## WSSe [P$\bar{6}$m2], Te on the Se site (site 2 of 2), 1 in every 16 substituted
r2SCAN+D3(BJ) results
a-axis length: 3.236 angstrom
cell parameter along the c axis: 25.64 angstrom
mean distance between the dopant and its 3 nearest neighbours: 2.691 angstrom
relative change in mean atomic volume: 0.901 %

## β-Ga2O3 [C2/m], (100) surface, 18.2 Å film
PBE0@PBE results
EA: 4.38 eV
lab value: electron affinity = 4 eV (single crystal, (100) face, photoemission spectroscopy)

## (0001)-oriented beta-silicon nitride surface [P6$_{3}$/m], 7.3 Å thin film
WC results
remark: doubtful: it includes the strain energy of another functional's geometry
surface formation energy: 2.86 J m-2
lab value: Si3N4 (phase not stated): mean surface energy = 1.8 J/m² (clean powder)

## (100)-oriented θ-alumina surface, 11.6 Å thin film
PET-OMat-S (machine-learned potential) results
surface formation energy: 0.62 J m-2
lab value: Al2O3 (phase not stated): mean surface energy = 0.905 J/m² (face)

## (010)-oriented α-calcium hydride surface, 7.1 Å thin film
HSE06@PBE results
EA: 0.93 eV

## Al$_{4}$Te$_{2}$SeS [Pm], P on the S site, 1 in every 4 substituted
PET-OMat-S (machine-learned potential) results
ΔE$_{sub}$: 1.42 eV

## Hf$_{2}$ZrTiO$_{8}$ [I$\bar{4}$2m], neutral missing O atom (4-fold site), relative to the pure elements, supercell of 24 atoms
r²SCAN results
formation energy E$_{f}$: 6.01 eV

## TiSi$_{4}$C$_{5}$ [R3m], neutral missing C atom (site 3 of 5), relative to the pure elements, supercell of 40 atoms
GGA-PBEsol results
formation energy E$_{f}$: 2.17 eV

## NbW$_{3}$Se$_{8}$ [P$\bar{6}$m2], neutral missing W atom (site 2 of 2), 36-atom supercell
optB88-vdW results
density of electronic states g(E) within roughly 0.4 eV on either side of the Fermi level: 0.473 states/eV per atom

## Y$_{3}$Sc$_{2}$GaN$_{6}$ [P3m1], neutral missing Y atom (site 3 of 3), relative to the pure elements, supercell of 36 atoms
LDA results
remark: doubtful: it includes the strain energy of another functional's geometry
formation energy E$_{f}$: 9.21 eV

## ZrTiN$_{2}$ [P$\bar{6}$m2], neutral missing N atom, relative to the pure elements, supercell of 36 atoms
PET-OMat-S (machine-learned potential) results
formation energy E$_{f}$: 3.08 eV

## AlB5N6 [Cm], sheet, 2 layers
rev-vdW-DF2 results
cleavage energy E$_{cl}$: 0.60 J m-2